Simulation summary

Compound & Space group & Case & Theory & Remark & Ionization energy [eV] & measured \\
\hline
Se8 Ti1 Zr3 & #25 & two-dimensional crystal, number of layers: 1 & PBE+D3(BJ) & doubtful & 5.72 & - \\
3R-MoS$_{2}$ & #160 & two-dimensional crystal, 4-layer slab & LDA & doubtful & 5.53 & MoS2 (2H monolayer, P63/mmc): ionisation energy 6.02 eV (monolayer, UPS) \\
(111)-oriented cuprite-type Ag$_{2}$O surface & #224 & 8.0 Å thick & LDA & - & 5.40 & - \\
Mo1 Se4 W1 & #51 & two-dimensional crystal, 4-layer slab & r2SCAN+rVV10 & - & 5.10 & - \\
(100)-oriented Ba1 Cu2 S2 surface & #139 & 5.8 Å thick & PBE & - & 3.53 & - \\
(001)-oriented Ge2 Si1 Sn1 surface & #12 & 7.1 Å film with H-terminated surfaces & LDA & - & 4.82 & - \\
Al8 S3 Se3 Te2 & #8 & two-dimensional crystal, 2-layer slab & r2SCAN+D3(BJ) & doubtful & 5.44 & - \\
Cd2Sn3O8 & C2/m & (110) surface, 10.9 Å film & SCAN & - & 7.00 & - \\
Te2GeO6 & P21/c & (010) surface, 10.3 Å film & PBEsol & - & 6.85 & - \\
Cd2HgSeTe2 & Imm2 & (010) surface, 9.2 Å film & PBE & - & 5.24 & - \\
(101)-oriented Ca4 Ge1 Si1 surface & #123 & 8.2 Å thick & PBEsol & - & 2.87 & - \\
Pb1 Sn1 Te2 & - & (110) thin film, approximately 10 Å thick, {100} in cubic notation, with germanium replacing the outermost tin & PBE0@PBE & - & 5.03 & - \\